{"compound": "Mg3Hg3Se5Te", "space_group": "C2/m", "method": "DFT (r2SCAN)", "average Mg-site bond length (6 nearest neighbors) [Å]": 2.858}
{"compound": "LaPdCuGa", "space_group": "R3m", "method": "WC", "D(E) averaged from about 0.2 eV below to about 0.2 eV above EF [states/eV per atom]": 0.668, "avg. Fermi velocity vF [10⁵ m/s]": 4.482}
{"compound": "PbSiGe2", "space_group": "Pmm2", "system": "+0.75% biaxial strain in the (001) plane", "method": "DFT (PBEsol)", "D(E) averaged from about 0.2 eV below to about 0.2 eV above EF [states/eV per atom]": 0.125, "strain-induced change in total energy [meV per atom]": 0.837, "mean in-plane normal stress in the tension-positive convention [GPa]": 0.658}
{"compound": "AgGe2Te3", "space_group": "C2/c", "system": "+2% biaxial strain in the (010) plane", "method": "DFT (LDA)", "D(E) averaged from about 0.4 eV below to about 0.4 eV above EF [states/eV per atom]": 0.466}
{"compound": "AlNbCN", "space_group": "P-6m2", "method": "TPSS", "D(E) averaged from about 0.2 eV below to about 0.2 eV above EF [states/eV per atom]": 0.441}
{"compound": "C13H10N4Te5", "space_group": "C2", "system": "-0.75% biaxial strain in the (010) plane", "method": "r²SCAN+D4+SOC", "remark": "doubtful", "electron band mass [m0]": 2.53}
{"compound": "L12 TiAl3", "space_group": "Pm-3m", "system": "-1% uniaxial strain along [110]", "method": "hybrid DFT (HSE06)", "D(E) averaged from about 0.2 eV below to about 0.2 eV above EF [states/eV per atom]": 0.452, "avg. Fermi velocity vF [10⁵ m/s]": 6.376, "strain-induced change in total energy [meV per atom]": 0.682, "uniaxial stress (+ tensile, − compressive) [GPa]": -1.919}
{"compound": "In2AlGa5P6Bi2", "space_group": "Pm", "method": "DFT (r2SCAN)", "average Bi-site bond length (4 nearest neighbors) [Å]": 2.657}
{"compound": "TiMnFe4", "space_group": "F-43m", "method": "AM05", "remark": "doubtful: it includes the strain energy of another functional's geometry", "formation energy [eV/atom]": -0.11}
{"compound": "Fe5Pb", "space_group": "P-3m1", "system": "spins ferromagnetic", "method": "WC", "D(E) averaged from about 0.2 eV below to about 0.2 eV above EF [states/eV per atom]": 0.690, "spin polarisation of the electronic states near the Fermi level [%]": -19.18, "maximum atom-resolved spin moment [Bohr magnetons]": 2.420}
{"compound": "defect chalcopyrite MnGa2Se4", "system": "spins up-down-up-down", "method": "hybrid DFT (HSE06)", "calculated energy gap [eV]": 2.62, "measured": "MnGa2Se4 (defective chalcopyrite, I-4): band gap 2.67 eV (single crystal, 0 K, temperature-dependent optical absorption)"}
{"compound": "SiGe5N8", "space_group": "Pm", "system": "+1.8% shear strain between [001] and [010]", "method": "M06-2X", "calculated direct band gap [eV]": 7.495}
{"compound": "CaPb2Te3", "space_group": "C2/c", "method": "DFT (PBEsol)", "ΔE vs. Immm order [meV per atom]": 0.172}
{"compound": "AgZnSbO4", "space_group": "I-4", "method": "SCAN", "remark": "doubtful: it includes the strain energy of another functional's geometry", "formation energy [eV/atom]": -1.10}
{"compound": "CdHg2ZnTe4", "space_group": "I-4", "method": "SG4", "volume [Å3/atom]": 32.6}
{"compound": "Ti5Ru3", "space_group": "P4/mmm", "system": "+2.4% biaxial strain in the (100) plane", "method": "PET-OMat-S (machine-learned potential)", "volume [Å3/atom]": 15.7}
{"compound": "AgCd2GaS4", "space_group": "Pmn21", "system": "-1.5% biaxial strain in the (001) plane", "method": "TASK", "orientationally averaged effective hole mass (harmonic average) [m0]": 0.704}
{"compound": "ScTaS4", "space_group": "P2/m", "method": "LDA (VWN)", "D(E) averaged from about 0.2 eV below to about 0.2 eV above EF [states/eV per atom]": 0.091}
{"compound": "IrCu", "space_group": "Pm-3m", "method": "DFT (LDA)", "total magnetic moment per atom [μB/atom]": 0.00}
{"compound": "Cs2LiInCl6", "space_group": "Fm-3m", "method": "MS1", "volume [Å3/atom]": 28.4, "measured": "Cs2LiInCl6 (R-3m): volume 28.02 Å³/atom (diffraction)"}
{"compound": "NdNiAl2", "space_group": "Cmcm", "method": "DFT (PBEsol)", "total magnetic moment per atom [μB/atom]": 0.91}
{"compound": "H4Hg2N2BrCl", "space_group": "Pmm2", "system": "+2.4% biaxial strain in the (001) plane, other dimensions held", "method": "DFT (PBEsol)", "strain-induced change in total energy [meV per atom]": 3.812, "mean in-plane normal stress in the tension-positive convention [GPa]": 1.778}
{"compound": "Ti2WAl2", "space_group": "C2/m", "system": "+1.2% biaxial strain in the (001) plane", "method": "DFT (r2SCAN)", "D(E) averaged from about 0.2 eV below to about 0.2 eV above EF [states/eV per atom]": 0.690, "strain-induced change in total energy [meV per atom]": 4.457, "mean in-plane normal stress in the tension-positive convention [GPa]": 3.559}
{"compound": "NdPd2Sn2", "space_group": "I4/mmm", "system": "-3% uniaxial strain along [100]", "method": "PBEsol+SOC", "total magnetic moment per atom [μB/atom]": 0.72}
{"compound": "Li2NbF6", "space_group": "P-31m", "method": "hybrid DFT (HSE06)", "calculated energy gap [eV]": 0.00}
{"compound": "NbMnAl", "space_group": "P63/mmc", "method": "DFT (PBEsol)", "D(E) averaged from about 0.2 eV below to about 0.2 eV above EF [states/eV per atom]": 0.725, "spin polarisation of the electronic states near the Fermi level [%]": -23.32, "maximum atom-resolved spin moment [Bohr magnetons]": 2.370, "magnetocrystalline anisotropy energy (positive for an easy axis) [meV per atom]": 0.026, "magnetocrystalline anisotropy constant K (K > 0 for an easy axis) [MJ/m³]": 0.286, "orbital part of the moment on the most strongly magnetic element [Bohr magnetons]": 0.039}
{"compound": "RaNiCl6", "space_group": "R-3m", "system": "on the lattice of RaPdCl6", "method": "BEEF-vdW", "elastic stiffness constant C33 [GPa]": 53.41, "elastic stiffness constant C44 [GPa]": 7.23, "VRH Poisson's ratio": 0.335, "vL (polycrystal) [km s⁻¹]": 2.300, "polycrystalline transverse sound velocity [km s⁻¹]": 1.147, "elastic Debye temperature θD [K]": 124.9}
{"compound": "D03 Fe3Al", "system": "+0.75% uniaxial strain along [110]", "method": "MEAM (force field)", "strain-induced change in total energy [meV per atom]": 0.456, "uniaxial stress (+ tensile, − compressive) [GPa]": 1.634}
{"compound": "Cs2SrSnGeS4", "space_group": "Cm", "method": "GW (G0W0@r²SCAN)", "calculated energy gap [eV]": 1.98}
{"compound": "Hf3TiFe8", "space_group": "R3m", "method": "PET-OMat-S (machine-learned potential)", "modulus of rigidity (Hill average) [GPa]": 66.83, "polycrystalline Young's modulus (Hill) [GPa]": 167.7, "elastic stiffness constant C11 [GPa]": 208.2, "elastic stiffness constant C12 [GPa]": 70.09, "elastic stiffness constant C13 [GPa]": 63.07, "elastic stiffness constant C33 [GPa]": 215.6}
{"compound": "W3VS6Se2", "space_group": "P3m1", "method": "r²SCAN+D3(BJ)-ATM", "total magnetic moment per atom [μB/atom]": 0.08}
{"compound": "Sn4HgSe5", "space_group": "I4/m", "method": "DFT (r2SCAN)", "formation energy [eV/atom]": -0.35}